Zr2Cu3AgSn4 (space group C222)
functional: DFT (PBEsol)
volume per atom: 19.2 Å3/atom

skippenite (Bi2Se2Te) (space group R-3m)
functional: GFN1-xTB (tight binding)
volume per atom: 27.3 Å3/atom
experiment: volume 29.43 Å³/atom (diffraction)

MnCrHf$_{2}$ (space group Fm-3m), [111] axis strained uniaxially by -2%
functional: DFT (PBEsol)
volume per atom: 15.8 Å3/atom

M-carbon (C)
functional: CHGNet 0.3.0 (machine-learned potential)
volume per atom: 6.0 Å3/atom
experiment: C (Fd-3m): volume 5.67 Å³/atom (303 K, diffraction)

karrooite (MgTi2O5) (space group Cmcm), +1.6% biaxial strain in the (010) plane
functional: DFT (PBEsol)
volume per atom: 11.5 Å3/atom
experiment: unstrained MgTi2O5 (Cmcm): volume 11.37 Å³/atom (diffraction)

CO$_{2}$-III (space group Cmce)
functional: rVV10
remark: doubtful: two programs disagree under rVV10
volume per atom: 14.0 Å3/atom
experiment: CO2 (Pa-3): volume 14.82 Å³/atom (150 K, diffraction)

Zn$_{4}$CdSe$_{4}$Te (space group R3m), biaxially strained by +2% in the (0001) plane
functional: r2SCAN meta-GGA
volume per atom: 25.7 Å3/atom

VK$_{2}$Cl$_{3}$F (space group Immm), (110)-layered antiferromagnetic order
functional: optB88-vdW
volume per atom: 22.8 Å3/atom

SnCoIrCr (space group F-43m)
functional: SOGGA
volume per atom: 14.1 Å3/atom

Cd$_{3}$MgTe$_{4}$ (space group I-42m), biaxially strained by -0.75% in the (110) plane
functional: HSE06 hybrid DFT
volume per atom: 34.6 Å3/atom

Sn$_{6}$Pd$_{4}$AuCo (space group P-3m1)
functional: MACE-MPA-0 (machine-learned potential)
volume per atom: 20.6 Å3/atom

N (space group P6$_{3}$/mmc), pressurized to 0.5 GPa
functional: CHGNet 0.3.0+D3(BJ) (machine-learned potential)
remark: doubtful: it relaxed to a cell whose proportions differ from the given one's by over 8%
volume per atom: 17.7 Å3/atom

Ni$_{2}$Te (space group P6$_{3}$/mmc)
functional: HSE06 hybrid DFT
volume per atom: 15.3 Å3/atom

Hg$_{7}$Se$_{6}$Te (space group R3m)
functional: r2SCAN meta-GGA
volume per atom: 30.5 Å3/atom

RhZnSi$_{2}$ (space group P4/nmm), [010] axis strained uniaxially by +3%
functional: HSE06 hybrid DFT
volume per atom: 14.5 Å3/atom

MgTlO6Br (space group P-31m)
functional: r2SCAN meta-GGA
volume per atom: 12.7 Å3/atom

C$_{6}$H$_{8}$As$_{2}$ (space group P2$_{1}$/c), pressurized to 8 GPa
functional: r²SCAN+D3(BJ)
volume per atom: 8.1 Å3/atom

Ti$_{3}$Ta$_{2}$Si$_{4}$ (space group P2$_{1}$/c)
functional: r2SCAN meta-GGA
volume per atom: 15.0 Å3/atom

Cd$_{3}$Au$_{2}$Sc$_{2}$ (space group R-3m)
functional: PET-MAD-S 1.6 (machine-learned potential)
volume per atom: 20.6 Å3/atom

HfMnAu6 (space group C2/m), +1.2% uniaxial strain along [010]
functional: DFT (PBEsol)
volume per atom: 17.0 Å3/atom

CsH$_{2}$PO$_{4}$ (space group Fdd2)
functional: HSE06 hybrid DFT
volume per atom: 15.1 Å3/atom
experiment: CsH2PO4 (P21/m): volume 14.67 Å³/atom (diffraction)

Ga$_{2}$NiRh$_{3}$ (space group P-3m1)
functional: DFT (PBEsol)
volume per atom: 13.0 Å3/atom

CTe$_{2}$ (space group P4$_{2}$/mnm)
functional: optB88-vdW
volume per atom: 37.0 Å3/atom

MgLa2SiO6 (space group R-3), -2.4% biaxial strain in the (0001) plane
functional: PET-OMat-S (machine-learned potential)
volume per atom: 11.0 Å3/atom

Cd$_{2}$Cu$_{2}$Cs$_{2}$Se$_{3}$S (space group Cm), [100] axis strained uniaxially by +1.5%
functional: r2SCAN meta-GGA
volume per atom: 29.6 Å3/atom

AlMn$_{4}$Ti (space group F-43m), biaxially strained by -1.5% in the (111) plane
functional: CHGNet 0.3.0 (machine-learned potential)
volume per atom: 12.3 Å3/atom

Ag$_{2}$Sr$_{2}$PSb (space group P-6m2), biaxially strained by +1.5% in the (10-10) plane
functional: PET-OMAD-S (machine-learned potential)
volume per atom: 25.7 Å3/atom

FeTiO$_{3}$ (space group Pm-3m)
functional: DFT (PBEsol)
remark: doubtful
volume per atom: 9.5 Å3/atom
experiment: FeTiO3 (R-3): volume 10.53 Å³/atom (diffraction)

Hf3ZrO8 (space group P-4m2), -1% biaxial strain in the (110) plane
functional: DFT (PBEsol)
volume per atom: 10.7 Å3/atom

MoZnO$_{4}$ (space group I4$_{1}$/a)
functional: r2SCAN meta-GGA
volume per atom: 11.2 Å3/atom
experiment: MoZnO4 (P-1): volume 14.27 Å³/atom (diffraction)

Ni$_{3}$RuY$_{4}$ (space group I4/mmm), biaxially strained by +1.5% in the (001) plane
functional: SevenNet-0 (machine-learned potential)
volume per atom: 19.9 Å3/atom

BiPd$_{4}$InSb$_{2}$ (space group P1)
functional: PET-OMat-S (machine-learned potential)
volume per atom: 21.5 Å3/atom